Benchmark for Na2SiO2(OH)2·5H2O (P21)

### Volume
| source | value | notes |
|---|---|---|
| r2SCAN+rVV10 | 8.31 Å³/atom | calculated |
| measured | 8.80 Å³/atom | diffraction |